r2SCAN+D4 predicts that tetragonal copper(II) fluoride (CuF₂) (P4₂/n, #86) has a theoretical minimum direct band gap of 1.19 eV. HSE predicts that monoclinic AgLiO₂ (C2/m, #12) has a theoretical minimum direct band gap of 2.48 eV. GGA-PBE gives monoclinic CrFeLi₂O₄ (C2/c, #15) a theoretical minimum direct band gap of 0.46 eV. GGA-PBE predicts that rhombohedral Ag₄GeTe₃ (R3̄m, #166) has a volumetric mass density of 7.18 g/cm^3, an energy above the lowest-energy combination of other phases of 33 meV/atom and an energy of cohesion of 2.67 eV per atom. GGA-PBE gives full-Heusler AlAu₂Sc a ΔH_f of -0.71 eV per atom. r²SCAN predicts that tetragonal PtCs₂H₄ (I4/mmm, #139) has a magnetic moment per atom of 0.00 μB/atom. HSE predicts that monoclinic TaAlCaO₅ (C2/c, #15) has a ΔH_f of -3.16 eV per atom. r²SCAN predicts that tetragonal NiLuP (I4₁md, #109) has a cell volume per atom of 15.9 A^3/atom. r²SCAN predicts that hexagonal SnRhTh (P6̄2m, #189) has a ΔH_f of -0.98 eV per atom. Measurements on NaI (Fm-3m) find a formation enthalpy of -287.8 kJ/mol (298 K). GGA-PBE predicts that NaI (P63mc) has a ΔH_f of -1.24 eV per atom. r²SCAN predicts that monoclinic TaLuSr₂O₆ (P2₁/m, #11) has a theoretical bandgap of 3.12 eV. GGA-PBE gives hexagonal GaZr₂N (P6₃/mmc, #194) a shear modulus μ of 91 GPa and a modulus of elasticity in tension of 227 GPa. GGA-PBE gives hexagonal Fe₂CsO₃Cl (P6₃22, #182) a magnetic moment per atom of 0.00 μB/atom. HSEsol predicts that orthorhombic CuK₂P (Cmcm, #63) has a theoretical minimum direct band gap of 1.95 eV, a volumetric mass density of 2.81 g/cm^3 and an energy above the lowest-energy combination of other phases of -27 meV/atom. HSE predicts that BaBi3O5Cl (Cm) has a ΔH_f of -1.47 eV per atom. r2SCAN+rVV10 gives tetragonal AlLi₂NaF₆ (I4₁/acd, #142) a volumetric mass density of 2.81 g/cm^3, an energy above the lowest-energy combination of other phases of 21 meV/atom and an energy of cohesion of 4.81 eV per atom. a Pourbaix diagram (r2SCAN+rVV10, with tabulated energies of ions and oxides) predicts that monoclinic SnCdTl₂Se₄ (C2/c, #15) has a worst-case fractional loss of atoms except O and H by dissolution or volatilisation at pH 7 for potentials from −0.7 to 0.7 V of 88 %, a volume ratio of oxygen-containing solid products to the parent phase at its least stable potential between −0.7 and 0.7 V at pH 7 of 0.2 and a highest energy above the Pourbaix hull at pH 7 for potentials from −0.7 to 0.7 V of 0.65 eV per atom. When Pd3Fe (Pm-3m) is measured, the saturation moment per atom is 1.06 μB (Cu3Au type, 300 K). r²SCAN predicts that L12 Pd₃Fe has a magnetic moment per atom of 1.11 μB/atom. r²SCAN gives Cs2AgGaF6 (R-3m) a magnetic moment per atom of 0.00 μB/atom. r²SCAN predicts that rhombohedral Al₂Zr₂C₃ (R3̄m, #166) has a volumetric mass density of 5.29 g/cm^3, an energy above the lowest-energy combination of other phases of 87 meV/atom, an energy of cohesion of 6.53 eV per atom and a density of states at the Fermi level of 0.21 per eV per atom. r²SCAN predicts that cubic Ga₂Rh₃RuLi₂ (Pn3̄m, #224) has a ΔH_f of -0.38 eV per atom. r2SCAN+U gives orthorhombic Fe₂AcTbO₆ (Pmc2₁, #26) a volumetric mass density of 8.13 g/cm^3 and an energy above the lowest-energy combination of other phases of 33 meV/atom. the Bethe-Salpeter equation (on r2SCAN's bands, from G0W0's gap) predicts that LiBePO4 (I-4) (gap: G0W0) has a theoretical E_opt (lowest bright exciton, QP gap from G0W0) of 9.53 eV. r²SCAN gives hexagonal Mn₃Sc₂Si (P6₃/mmc, #194) a cell volume per atom of 16.1 A^3/atom. r2SCAN+U+rVV10 with independent particles and HSE06's gap, where absorption reaches 1 per μm predicts that monoclinic MoPdAgCl₆ (C2/m, #12) (gap: HSE06, wavelength: 589, thickness: 500) (remark: by direct transitions alone, 0.33 eV above the indirect gap) has a threshold energy hν for an absorption coefficient of 1 per micron of 1.90 eV. GGA-PBE predicts that trigonal GaBaGeH (P3m1, #156) has a volumetric mass density of 5.37 g/cm^3, an energy above the lowest-energy combination of other phases of -23 meV/atom and an energy of cohesion of 3.14 eV per atom. HSE gives rhombohedral Bi₄Te₃Se₃ (R3̄m, #166) a theoretical bandgap of 0.98 eV. r2SCAN+rVV10 gives Ni2P2O7 (P-31m) a largest local moment of 1.68 μ_B, a volume magnetization μ_0M of 0.00 T and a lowest energy among non-FM spin configurations, referenced to FM of -13 meV per magnetic atom. GGA-PBE predicts that CuAlI4 (I-4) has a cell volume per atom of 41.2 A^3/atom. In experiments on LaAg2In (Fm-3m), the volume is 22.90 Å³/atom (diffraction). GGA-PBE gives LaAg2In (Fm-3m) a cell volume per atom of 23.8 A^3/atom. r²SCAN predicts that LiMnO2 (Pmmn) has a theoretical minimum direct band gap of 1.71 eV. r²SCAN predicts that Li2Nb7O11 (P-3m1) has a volumetric mass density of 5.89 g/cm^3, an energy above the lowest-energy combination of other phases of 56 meV/atom, an energy of cohesion of 6.47 eV per atom and a density of states at the Fermi level of 0.16 per eV per atom.